Formula  Symmetry  Case  Theory  Remark  Result  experimental value
Ba1 Bi4 Ca1 In2  Imma  -  PET-OMAD-S (machine-learned potential)  -  E_f -0.44 eV per atom  -
Fe1 Mn3 Pd4  P2/m  +1% equibiaxial strain in (001), other strain components zero  vdW-DF2  -  near-Fermi-level density of states (DOS, window half-width ≈ 0.2 eV) 0.680 states/eV per atom; degree of spin polarisation around E_F -55.84 %; maximum atom-resolved spin moment 3.760 μB  -
B4 N1 P2 Sb1  P3m1  -  PBEsol  -  E_f 0.13 eV per atom  -
NaCl (common salt)  -  (110) in-plane biaxial strain of +0.75%  r2SCAN  -  V/N 21.8 A^3/atom  unstrained NaCl (Fm-3m): volume 22.43 Å³/atom (298 K, diffraction)
N2 O1 Ti3  C2/m  -  LDA  doubtful: it includes the strain energy of another functional's geometry  E_f -2.69 eV per atom  -
Li3 Mg1  Pm-3m  -  PET-OMat-S (machine-learned potential)  -  lowest optical phonon frequency at Γ (imaginary shown as negative) 212.2 cm⁻¹  -
alpha-Ga4GeO8  C2/m  -1.5% uniaxial strain along [010]  GFN1-xTB (tight binding)  -  strain-induced change in total energy 1.331 meV/atom; uniaxial stress (tension positive) -2.483 GPa  -
beta-beryllium monoxide  -  -2% axial strain in the [100] direction  PBEsol  -  computed minimum direct band gap 7.180 eV  unstrained BeO (wurtzite, P63mc): band gap 10.6 eV
Ba4 Bi4 Ge1 Sn1  Cm  (010) in-plane biaxial strain of -1.2%  r2SCAN  -  strain-induced change in total energy 2.279 meV/atom; mean biaxial stress (tension positive) -0.700 GPa  -
Ge2 Pd1 Pt1 S6  Cm  at the lattice parameters of PdPtSi2S6  HSE06  -  computed minimum direct band gap 2.273 eV  -
Al5P2As2Sb  R3m  on the lattice of Ga5P2As2Sb  r2SCAN  -  average distance from each atom to its closest neighbor 2.421 Å; avg. NN distance at the Al site (4 neighbors) 2.461 Å  -
In5GaTe8  I-4  at 0.5 GPa  PBEsol  -  V/N 31.0 A^3/atom  -
P4 Sn3  P-43m  at the lattice parameters of Ge3P4  PBEsol  -  Poisson's ratio (Hill) 0.332; speed of sound (longitudinal, polycrystalline) 4.808 km/s; S-wave velocity of the polycrystalline material 2.410 km/s; elastic Debye temperature θ_D 298.0 K  -
NpSi2  C2/c  +4.5% biaxial strain in the (001) plane  MACE-MPA-0 (machine-learned potential)  -  strain-induced change in total energy 34.54 meV/atom; mean biaxial stress (tension positive) 6.262 GPa  -
ScAl3N4  R3m  -  mBJ  -  electron effective mass m* 1.80 m₀  -
Ba3Mg2Cu2Bi4  P-3m1  -  PBEsol  -  modulus of rigidity (Hill average) 24.75 GPa; VRH-averaged elastic modulus E 61.44 GPa; elastic tensor component C11 77.33 GPa; elastic tensor component C12 26.76 GPa; elastic tensor component C13 23.32 GPa; elastic tensor component C33 58.28 GPa  -
Ge1 Li1 Lu1 Ni1  F-43m  at the lattice parameters of LiLuNiSi  r2SCAN  -  m_h* (harmonic average over directions) 0.285 m₀; maximum atom-resolved spin moment 0.000 μB  -
L12 VPt3  -  -  r2SCAN  -  K_0 251 GPa  -
Hf6NO  R-3  -  PET-OMat-S (machine-learned potential)  -  lowest optical phonon frequency at Γ (imaginary shown as negative) 88.64 cm⁻¹  -
Pd1 V5  P4/mmm  -  PBEsol  -  near-Fermi-level density of states (DOS, window half-width ≈ 0.2 eV) 1.105 states/eV per atom  -
Mg2 O3 V1  Immm  -2% axial strain in the [010] direction  HSE06  -  lattice parameter a 2.978 Å; b lattice parameter 4.168 Å; c-axis length 9.081 Å; crystal density 4.347 g/cm^3; average distance from each atom to its closest neighbor 2.085 Å; shortest center-to-vertex distance in the O coordination polyhedron 2.084 Å  -
beta-Ti3Au  -  -  HSE06  -  computed band gap 0.00 eV  band gap 0 eV (A15, a metal, no gap)
AgAlO2  P63/mmc  +6.75% shear strain between [0001] and [11-20]  PBEsol  -  strain-induced change in total energy 3.166 meV/atom; shear stress 1.390 GPa  -
Al2 C2 Cr3 Mo1  P3m1  -  HSE06  -  elastic tensor component C33 386.3 GPa; elastic tensor component C44 169.4 GPa; Poisson's ratio (Hill) 0.212; speed of sound (longitudinal, polycrystalline) 8.389 km/s; S-wave velocity of the polycrystalline material 5.073 km/s; elastic Debye temperature θ_D 744.6 K  -